Computed values

compound, symmetry, system, functional, result, experiment
1T-niobium disulfide, P-3m1, "Se incorporated on the S sublattice (SeS), 12.5% Se", DFT (LDA), density of states within about 0.4 eV of the Fermi energy 0.494 states/eV per atom, -
Au7In6Sb2, P-3m1, "neutral Au vacancy (VAu) (site 2 of 4), 45-atom cell", DFT-r2SCAN, density of states within about 0.4 eV of the Fermi energy 0.377 states/eV per atom, -
Y6PSe3S2, C2/m, -, OFR2, density of states within about 0.4 eV of the Fermi energy 0.389 states/eV per atom, -
HfTi4NbN6, Pm, "neutral interstitial B (B(i)), 24-atom cell", DFT-PBEsol, density of states within about 0.4 eV of the Fermi energy 0.388 states/eV per atom, -
Mg6ZnAl, P-6m2, "neutral Zn vacancy (VZn), 48-atom cell", DFT-HSE06, density of states within about 0.4 eV of the Fermi energy 0.322 states/eV per atom, -
ZrTa3C4, R-3m, -, mBEEF, density of states within about 0.4 eV of the Fermi energy 0.287 states/eV per atom, -
Y6PAs5, C2/m, "neutral As vacancy (VAs) (site 1 of 3), 36-atom cell", TM, density of states within about 0.4 eV of the Fermi energy 0.208 states/eV per atom, -
VW5Mo6, Immm, -, DFT-HSE06, density of states within about 0.4 eV of the Fermi energy 0.362 states/eV per atom, -
Zr6IrTe2, P31m, "neutral Ir on the Te site (IrTe), 27-atom cell", DFT (LDA), density of states within about 0.4 eV of the Fermi energy 0.872 states/eV per atom, -
Y7RuI12, R-3, -, rMS-RPBEl, density of states within about 0.4 eV of the Fermi energy 0.437 states/eV per atom; spin polarisation of the electronic states near the Fermi level -17.03 %; largest local magnetic moment (spin contribution) 0.095 μ_B, -
NpPd5Al2, Fmmm, "neutral Pd vacancy (12-fold site), 32-atom cell", DFT-PBEsol, density of states within about 0.4 eV of the Fermi energy 1.109 states/eV per atom; net spin magnetic moment per cell 0.000 μ_B; largest local magnetic moment (spin contribution) 3.349 μ_B, -
La2Co5B4, Fmmm, "Zn incorporated on the Co sublattice (ZnCo) (site 2 of 3), 1 in 15", DFT-HSE06, density of states within about 0.4 eV of the Fermi energy 0.251 states/eV per atom, -
YPt6Ga, P4/mmm, "Li incorporated on the Ga sublattice (LiGa), 1 in 4", HISS, density of states within about 0.4 eV of the Fermi energy 0.511 states/eV per atom, -
Ta4RhCo, P4/mcc, -, MS-PBEl, density of states within about 0.4 eV of the Fermi energy 0.840 states/eV per atom, -
In6AsSb5, Amm2, -, DFT-PBEsol, density of states within about 0.4 eV of the Fermi energy 0.358 states/eV per atom; Hill-averaged shear modulus GH 20.08 GPa; E_VRH 52.98 GPa; Hill-averaged Poisson ratio 0.319; longitudinal sound velocity vl (polycrystalline) 3.240 km/s; S-wave velocity of the polycrystalline material 1.669 km/s, -
VTi3C3N, R3m, "As incorporated on the N sublattice (As(N)), 1 in 4", DFT-PBEsol, density of states within about 0.4 eV of the Fermi energy 0.337 states/eV per atom, -
ScPtAg, P2_1/m, -, DFT-PBEsol, density of states within about 0.4 eV of the Fermi energy 0.505 states/eV per atom, -
L12 Fe3Ga, -, -, r2SCAN-L, density of states within about 0.4 eV of the Fermi energy 0.517 states/eV per atom; spin polarisation of the electronic states near the Fermi level -39.86 %; largest local magnetic moment (spin contribution) 2.438 μ_B, Fe3Ga (Fm-3m): ordered moment 2.5 μB (for Fe)
ZrTiSi4, Pmma, -, DFT-r2SCAN, density of states within about 0.4 eV of the Fermi energy 0.270 states/eV per atom, -
NiSbAs, Pmn2_1, "neutral Ni on the As site (NiAs), 24-atom cell", DFT-HSE06, density of states within about 0.4 eV of the Fermi energy 0.325 states/eV per atom, -
V7Zn, R-3m, -, DFT-PBEsol, density of states within about 0.4 eV of the Fermi energy 1.188 states/eV per atom, -
Y3PdZn3Si2, P31m, "neutral Pd interstitial, 27-atom cell", DFT-HSE06, density of states within about 0.4 eV of the Fermi energy 0.329 states/eV per atom, -
Heusler Co2FeSi, -, -, BEEF-vdW, density of states within about 0.4 eV of the Fermi energy 1.046 states/eV per atom; largest local magnetic moment (spin contribution) 2.822 μ_B, "ordered moment 2.6 μB (L2_1 full Heusler, for Fe, 300 K, XMCD at L2)"
Ta3NbW2C3, P3m1, "neutral Ta interstitial, 36-atom cell", DFT-r2SCAN, density of states within about 0.4 eV of the Fermi energy 0.352 states/eV per atom, -
AuLi4, I4/m, -, optB86b-vdW, density of states within about 0.4 eV of the Fermi energy 0.350 states/eV per atom, -
Hf4ON4, I4/m, -, DFT-r2SCAN, density of states within about 0.4 eV of the Fermi energy 0.187 states/eV per atom; enthalpy of mixing ΔH_mix from the I4/m end members Hf4O5 and Hf4N5 -128.6 meV/atom, -
Ti5Mo3, Pmm2, -, SG4, density of states within about 0.4 eV of the Fermi energy 1.440 states/eV per atom, -
Mg2Ga, P31m, -, MS-PBEl, density of states within about 0.4 eV of the Fermi energy 0.337 states/eV per atom, -
C15 ZrCo2, Fd-3m, "Hf substituting for Zr, 1 in 8", DFT-PBEsol, density of states within about 0.4 eV of the Fermi energy 1.270 states/eV per atom, -
V12Ga3Sn, Pmmm, "neutral V vacancy (site 4 of 5), 32-atom cell", DFT-r2SCAN, density of states within about 0.4 eV of the Fermi energy 1.243 states/eV per atom, -
LaZrSi, P4/nmm, -, HSEsol, density of states within about 0.4 eV of the Fermi energy 0.884 states/eV per atom, -
RuCoNiAl, I-4m2, "neutral B interstitial, 32-atom cell", DFT-PBEsol, density of states within about 0.4 eV of the Fermi energy 1.135 states/eV per atom; spin polarisation of the electronic states near the Fermi level -21.13 %; net spin magnetic moment per cell 16.56 μ_B; largest local magnetic moment (spin contribution) 1.294 μ_B, -